Simulation summary

MS0 run on La₃CuAl₃Si₂ (space group P31m), neutral native copper interstitial (Cuᵢ), 27-atom cell, from the pure elements (remark: doubtful: it includes the strain energy of another functional's geometry) finished: defect formation energy = 1.3 eV
HSE06 run on In₂Al₂AsSb₃ (space group Cm), neutral arsenic-on-aluminum antisite (AsAl) (site 2 of 4), 48-atom cell finished: computed energy gap between occupied and unoccupied states = 0.000 eV, total spin magnetic moment of the cell = 0.000 μB, largest on-site spin moment = 0.000 μB
GGA-PBEsol run on VWAl (space group P3m1) finished: lowest zone-center optical phonon frequency (negative if imaginary) = 177.2 cm^-1
MVS run on beta-Co finished: average DOS within approximately ±0.2 eV of the Fermi level = 0.998 states/eV per atom, Fermi-surface average of v_F = 4.188 10⁵ m/s, spin polarisation in the vicinity of the Fermi level = -76.00 %, largest on-site spin moment = 1.832 μB [expt.: Co (cubic close-packed (fcc), nanocrystalline, Fm-3m): ordered moment = 1.8 μB (film, 21.6 nm, for Co, 300 K, SQUID magnetometry)]
HSE06+D3(BJ) run on VMo₂TaS₈ (space group Pmm2), bismuth at the molybdenum position (Bi_Mo) (site 2 of 2), 1 in 4 (remark: doubtful: the cells may be in different spin or electronic states, so their differences needn't come from the stated change) finished: average DOS within approximately ±0.4 eV of the Fermi level = 0.216 states/eV per atom
r²SCAN run on InGaF₆ (space group R3̄), silicon at the indium position (SiIn), 1 in 4 (remark: doubtful) finished: total spin magnetic moment of the cell = 0.381 μB, largest on-site spin moment = 0.020 μB
HSE06 run on Mg4In3Ga2, (110) film, about 8 Å thick (on the ordered crystal's own axes), with Hg for the outermost In finished: computed band gap E_g = 0.0 eV
AM05 run on BaMgAgGe₂ (space group I4̄m2), tin at the germanium position (SnGe), 1 in 10 finished: average DOS within approximately ±0.4 eV of the Fermi level = 0.294 states/eV per atom